ordered In0.5Ga1.5S3 (#146); PBE; Hill shear modulus: 23.15 GPa; isotropic Young's modulus in the Voigt–Reuss–Hill (VRH) scheme: 63.17 GPa; frequency of the highest optical mode at Γ in the computed cell: 338.8 cm⁻¹; mixing energy relative to In2S3 and Ga2S3 in the R-3c structure: 11.22 meV atom⁻¹; Poisson's ratio from the Hill-averaged bulk and shear moduli: 0.365; speed of sound (longitudinal, polycrystalline): 5.002 km/s
CdTeMoO6 (P-421m), sheet, 1 layer; PBE+D3(BJ); formation energy from the elements: -1.51 eV atom⁻¹
Ge5Si3C2 (Cm); r2SCAN; formation energy from the elements: 0.35 eV atom⁻¹
InGaPSb (R3m), (11-20) surface, 8.6 Å film; PET-OMAD-S (machine-learned potential); surface energy: 0.34 J m-2
Ba2N(11-20) (#166), 10.1 Å thick film; PBE; average nearest-neighbour interatomic distance: 2.537 Å; distance between the top and bottom atomic planes of the slab: 8.359 Å; minimum nearest-neighbour distance: 2.467 Å
Al2SbAs (P4mm), sheet, 3 layers; PBE+D3(BJ); energy of cleavage: 0.46 J m-2
MgInAlO4 (R3m), (11-20) surface, 5.0 Å film; r2SCAN; CBM depth below vacuum: 3.57 eV
Bi2O2Te, (101)-oriented slab, ~8 Å thick, indexed on the ordered crystal's axes, outermost Bi replaced by Sb; HSEsol; calculated direct gap Eg,dir: 1.611 eV
Sr2PbO4-type Cd2SnO4(010), 10.1 Å thick film; PBE+D3; calculated electronic band gap: 0.66 eV
WGe2(001) (#139), 16.6 Å thick film; PET-OMat-S (machine-learned potential); surface energy: 1.30 J m-2
TiO2 (#62); PBE; atomic volume: 17.1 Å3/atom [observed: TiO2 (P42/mnm): volume 10.38 Å³/atom (diffraction)]
RuPd2NiGe2 (P-4m2), Fe substituting for Pd, 1 in 8; PBE; N(E) within ~0.4 eV of EF: 0.659 states/eV per atom; near-EF spin polarization: -16.78 %; net spin magnetic moment per cell: 4.302 μ_B; largest local magnetic moment (spin contribution): 2.877 μ_B
V2MoRu(110) (#225), 8.5 Å thick film; r2SCAN; average nearest-neighbour interatomic distance: 2.534 Å; distance between the top and bottom atomic planes of the slab: 6.369 Å; minimum nearest-neighbour distance: 2.513 Å
ZrSnS2Se2 (Pm), neutral Se vacancy (next to 2 Sn and 1 Zr), 24-atom cell; LDA; N(E) within ~0.4 eV of EF: 0.182 states/eV per atom
Sr2MgB2O6 (C2/m), (100) surface, 3.9 Å film; RPBE; ionization potential: 3.54 eV
Hf3As2S3 (#189), V_Hf^×, 24 atoms/cell; r2SCAN (remark: doubtful: the average over energy may be far from the value at the Fermi level itself, and can even change the other way); N(E) within ~0.4 eV of EF: 0.101 states/eV per atom